Computed values

crystal & space group & system & method & remark & result & experimental value \\
\hline
Ba2LiScO4 & P4/mmm & +0.5% biaxial strain in the (001) plane & HSE06 hybrid DFT & - & computed lowest direct bandgap 3.180 eV & - \\
ordered GaP0.5As0.25Sb0.25 & Pm, monoclinic & - & r2SCAN meta-GGA & - & directionally averaged hole effective mass (harmonic mean) 0.138 m0; shear modulus (VRH average) 47.01 GPa; E_Hill 115.9 GPa; Poisson's ratio (Hill) 0.233; empirically estimated Vickers hardness 7.099 GPa & - \\
Cd1 S2 Te1 Zn2 & P3m1, trigonal & +0.5% isotropic strain within the (11-20) plane & DFT (PBEsol) & - & relative change in the (11-20) interplanar spacing -0.478 % & - \\
ordered In0.5Ga0.5As0.5Sb0.5 & P3m1, trigonal & [0001]–[1-100] shear strain: +3% & CHGNet 0.3.0 (machine-learned potential) & - & total energy per atom referenced to zero strain 0.089 meV atom⁻¹; shear stress σ_s 0.038 GPa & - \\
Re4Ag & I4/mmm & - & DFT (PBEsol) & - & computed E_gap 0.0 eV & - \\
ordered AlP0.5As0.5 & Pmn21, orthorhombic & - & DFT (PBEsol) & - & lowest q = 0 optical phonon frequency ν_opt (minus sign if imaginary) 71.62 1/cm; mean clamped-ion dielectric constant 8.989; zero-frequency electronic refractive index (directional average) 2.998 & - \\
gallium(II) sulfide & - & nanosheet & DFT (PBEsol) & - & m_e* 0.21 m0 & - \\
Ga2O3 & R-3 & - & DFT (PBE) & - & shear modulus (VRH average) 78.31 GPa; E_Hill 202.0 GPa; c11 338.0 GPa; c12 138.1 GPa; c13 73.41 GPa & Ga2O3 (C2/m): Young's modulus = 209.3 GPa (single crystal, resonant ultrasound spectroscopy); Ga2O3 (β, C2/m): shear modulus = 88 GPa (Voigt average from measured single-crystal stiffnesses) \\
Zr3Ga2 & P4/mbm & +4.5% shear strain between [100] and [001] & r2SCAN meta-GGA & - & N(E) within ~0.2 eV of E_F 1.046 states/eV per atom; total energy per atom referenced to zero strain 11.38 meV atom⁻¹; shear stress σ_s 4.071 GPa & - \\
Cl1 Mg2 P1 & R3m, rhombohedral & - & vdW-DF-cx & without LO-TO splitting & highest-frequency Γ mode without LO–TO splitting 388 1/cm & - \\
Pb3 S2 Se1 & P-3m1, trigonal & - & DFT (PBEsol) & - & c33 82.57 GPa; c44 49.73 GPa; Poisson's ratio (Hill) 0.266; longitudinal wave speed c_L in a polycrystal 3.546 km/s; aggregate shear-wave velocity V_S 2.002 km/s; θ_D from elastic constants 222.1 K & - \\
WMo3Si8 & C2/m & - & DFT-LDA & - & N(E) within ~0.4 eV of E_F 0.123 states/eV per atom & - \\
hafnium oxide & P42/nmc, tetragonal & biaxially strained by +1.5% in the (001) plane, cell otherwise fixed & GW (G0W0 from LDA) & - & computed E_gap 6.3 eV & unstrained HfO2 (amorphous): band gap = 5.7 eV (electron energy loss spectroscopy) \\
O6 Pb2 Sn1 Ti1 & I4mm, tetragonal & +1% isotropic strain within the (001) plane & DFT (PBE) & - & relative change in the (001) interplanar spacing -2.021 % & - \\
RuAl2 & I4/mmm & - & PET-OMat-S (machine-learned potential) & - & c44 154.5 GPa; Poisson's ratio (Hill) 0.235; longitudinal wave speed c_L in a polycrystal 7.123 km/s; aggregate shear-wave velocity V_S 4.192 km/s; θ_D from elastic constants 573.7 K & RuAl2 (orthorhombic TiSi2 type, Fddd): Debye temperature = 520 K (ceramic, from elastic constants, ultrasonic pulse echo) \\
Cu1 Mn2 Ni1 & R3m, rhombohedral & - & DFT (PBEsol) & - & N(E) within ~0.2 eV of E_F 1.232 states/eV per atom; ⟨v_F⟩ 2.429 10⁵ m/s & - \\
Ti2Ga2SnGe & P4mm & - & DFT (PBEsol) & - & unit-cell edge length a 4.035 Å; c lattice constant 6.483 Å; theoretical density 6.711 g/cm³; nearest-neighbor distance averaged over all atoms 2.648 Å; min. Ti–1NN distance 2.729 Å; maximum distance from Ti to its first-shell neighbors 2.871 Å & - \\
Ba2 O6 Sn1 Ti1 & Fm-3m, cubic & - & DFT (PBEsol) & - & ΔH_f -2.8 eV atom⁻¹ & - \\
ordered Zr2In0.5Al0.5N & P-6m2, hexagonal & -2% isotropic strain within the (0001) plane & DFT (PBEsol) & - & unit-cell edge length a 3.181 Å; c lattice constant 14.78 Å; theoretical density 6.858 g/cm³; nearest-neighbor distance averaged over all atoms 2.435 Å; min. Al–1NN distance 2.976 Å; maximum distance from Al to its first-shell neighbors 3.181 Å & - \\
α-germanium nitride & - & - & DFT (PBE) & - & computed E_gap 2.3 eV & - \\
Al2 Ca1 Hf1 O6 & Imm2, orthorhombic & ε_[100] = +2.4%, uniaxial & HSE06@PBE & - & computed lowest direct bandgap 6.002 eV & - \\
Al1 Be1 & P-6m2, hexagonal & at 4 GPa & DFT (PBEsol) & - & computed E_gap 0.0 eV & - \\
BaB6 & Pm-3m & - & DFT (PBE) & - & compression modulus 145 GPa & - \\
C1 O8 Si3 & Fmm2, orthorhombic & - & DFT (PBE) & doubtful & directionally averaged hole effective mass (harmonic mean) 1.493 m0 & - \\
N1 Si1 Ti1 & Pmn21, orthorhombic & - & LAK & - & N(E) within ~0.2 eV of E_F 0.195 states/eV per atom; spin polarisation in the vicinity of the Fermi level -15.10 %; largest on-site spin moment 0.758 μB & - \\
HgPbO3 & R32 & -2% biaxial strain in the (0001) plane & DFT (PBE) & - & total energy per atom referenced to zero strain 7.967 meV atom⁻¹; avg. in-plane stress (+ = tension) -4.011 GPa & - \\
GeSi2N4 & Pm & +0.5% biaxial strain in the (100) plane & GFN1-xTB (tight binding) & - & computed E_gap 3.9 eV & - \\
ordered Sn0.5625Si0.4375 & Cm, monoclinic & biaxially strained by +3.6% in the (001) plane, cell otherwise fixed & MACE-MPA-0+D3(BJ) (machine-learned potential) & - & total energy per atom referenced to zero strain 27.09 meV atom⁻¹; avg. in-plane stress (+ = tension) 3.862 GPa & - \\
C4 V3 W1 & P-3m1, trigonal & - & PET-MAD-S 1.6 (machine-learned potential) & - & ΔH_f -0.3 eV atom⁻¹ & - \\
Mg2CrB6 & P6/mmm & - & WC & doubtful: it includes the strain energy of another functional's geometry & ΔH_f -0.2 eV atom⁻¹ & - \\
Au2 In1 Zr2 & P4/mbm, tetragonal & - & BLYP & - & V/N 22 Å3/atom & - \\
Cl2 Ni1 O8 & - & nanosheet & HSEsol & - & magnetic moment per atom 0.2 μB/atom & - \\